Simulation summary

compound	space group	case	experiment	method	result
HfPdRuGa	F-43m	at the lattice parameters of HfPdNiGa	-	optB88-vdW	N(E) within ~0.2 eV of EF 0.636 states/eV per atom; mean Fermi velocity ⟨vF⟩ 4.177 10⁵ m/s
Sc2FeZn4Ge2	I4/mmm	at the lattice parameters of Sc2FeAl4Ge2	-	HSE06 hybrid DFT	N(E) within ~0.2 eV of EF 0.313 states/eV per atom; spin polarization near the Fermi level -13.19 %; maximum local spin moment 2.783 μ_B
C15b Laves phase CaMgNi4	-	-	-	PBEsol+SOC	N(E) within ~0.2 eV of EF 1.077 states/eV per atom
Y6PdIn2	P-62m	strained +2.4% in shear between [1-100] and [11-20]	-	DFT (PBEsol)	N(E) within ~0.2 eV of EF 1.479 states/eV per atom; total energy per atom referenced to zero strain 1.176 meV per atom; stress in shear 0.588 GPa
AuIn2	Fm-3m	+1.5% uniaxial strain along [111], other dimensions held	-	DFT-LDA	N(E) within ~0.2 eV of EF 0.344 states/eV per atom; mean Fermi velocity ⟨vF⟩ 11.67 10⁵ m/s
Fe2Pd7	P-62m	on the lattice of Fe2Ni7	-	r2SCAN meta-GGA	N(E) within ~0.2 eV of EF 0.479 states/eV per atom; spin polarization near the Fermi level -35.12 %; maximum local spin moment 3.051 μ_B
Li	I4/mmm	-	Li (Im-3m): shear modulus = 2.83 GPa (acoustic pulse-echo); Li (bcc, Im-3m): Young's modulus = 11.7 GPa	r2SCAN meta-GGA	N(E) within ~0.2 eV of EF 0.459 states/eV per atom; mean Fermi velocity ⟨vF⟩ 8.784 10⁵ m/s; isotropic shear modulus μ (Hill approximation) 5.39 GPa; polycrystalline Young's modulus (Hill) 14.22 GPa; single-crystal elastic constant C11 24.76 GPa; single-crystal elastic constant C12 2.67 GPa
Zr2FeRh	Cmmm	-	-	r2SCAN meta-GGA	N(E) within ~0.2 eV of EF 0.597 states/eV per atom; spin polarization near the Fermi level 25.76 %; maximum local spin moment 1.810 μ_B
SrPd2In	Pmma	-	-	DFT (PBEsol)	N(E) within ~0.2 eV of EF 0.414 states/eV per atom
AlB2-type NbB2	-	-	-	MS-B86bl	N(E) within ~0.2 eV of EF 0.338 states/eV per atom; mean Fermi velocity ⟨vF⟩ 8.369 10⁵ m/s
Pd2PtC2	C2	(010) biaxial strain, ε = -3%	-	HSE06 hybrid DFT	N(E) within ~0.2 eV of EF 0.277 states/eV per atom; total energy per atom referenced to zero strain 14.03 meV per atom; half-trace of the in-plane stress tensor (compression negative) -6.596 GPa
ordered Mo0.5W0.5Ir2Si	P4/mmm	-	-	r2SCAN meta-GGA	N(E) within ~0.2 eV of EF 0.372 states/eV per atom
TaTi3C2V2	Pmm2	-	-	r2SCAN meta-GGA	N(E) within ~0.2 eV of EF 0.883 states/eV per atom
CrFe2ZnN	P4/mmm	-	-	DFT-LDA	N(E) within ~0.2 eV of EF 1.024 states/eV per atom; spin polarization near the Fermi level 19.11 %; maximum local spin moment 0.992 μ_B
KBiSe2	P4/mbm	at the lattice parameters of KAuSe2	-	r2SCAN meta-GGA	N(E) within ~0.2 eV of EF 0.564 states/eV per atom; single-crystal elastic constant C11 53.20 GPa; single-crystal elastic constant C12 4.16 GPa; single-crystal elastic constant C13 5.82 GPa; single-crystal elastic constant C33 90.82 GPa; single-crystal elastic constant C44 -8.34 GPa
MnCuNi2Al4	P4/mmm	-	-	HISS	N(E) within ~0.2 eV of EF 0.252 states/eV per atom; spin polarization near the Fermi level -19.70 %; maximum local spin moment 3.715 μ_B